GGA-PBEsol run on Cu2KO4V in I-42m finished: mean atomic volume = 12.4 Å³/atom
WC run on TaNb2Ga in P4/mmm finished: mean atomic volume = 16.9 Å³/atom
r2SCAN+SOC run on GeSSc2 in R-3m finished: mean atomic volume = 19.5 Å³/atom
r2SCAN-L run on CsRbSn2O3 in R-3m, at 1.5 GPa finished: mean atomic volume = 23.6 Å³/atom
PET-OMat-S (machine-learned potential) run on CoIr3Sb4Te4 in R3 finished: mean atomic volume = 22.2 Å³/atom
r²SCAN run on Ba4Ca4GaSn3 in P1 finished: mean atomic volume = 38.9 Å³/atom
GFN1-xTB (tight binding) run on GeSn in P-6m2 finished: mean atomic volume = 28.3 Å³/atom
GGA-PBEsol run on B11 CuTi, -1.5% equibiaxial strain in (110) finished: mean atomic volume = 13.6 Å³/atom; vs measured: unstrained CuTi (P4/nmm): volume 14.22 Å³/atom (diffraction)
rVV10 run on B2Cr3V in Fmm2, +1.6% uniaxial strain parallel to [001] finished: mean atomic volume = 9.8 Å³/atom
r²SCAN run on Ge2P3PbW6 in Cmm2 finished: mean atomic volume = 15.8 Å³/atom
MS0 run on MoNb2Zn in P4/mmm finished: mean atomic volume = 16.2 Å³/atom
PBEsol+D3 run on AlGa2NP2 in P3m1, +3% equibiaxial strain in (0001) finished: mean atomic volume = 17.9 Å³/atom
r2SCAN+rVV10 run on CuNi2Ru in P-6m2, +0.5% equibiaxial strain in (11-20) finished: mean atomic volume = 11.6 Å³/atom
SCAN+rVV10 run on Te2Ti in Cm finished: mean atomic volume = 27.9 Å³/atom; vs measured: Te2Ti (P-3m1): volume 26.76 Å³/atom (diffraction)
vdW-DF3-opt2 run on Rb4TeSe in P4/mmm finished: mean atomic volume = 46.0 Å³/atom
LAK run on AsNb in R3m finished: mean atomic volume = 18.6 Å³/atom; vs measured: AsNb (I41md): volume 17.39 Å³/atom (diffraction)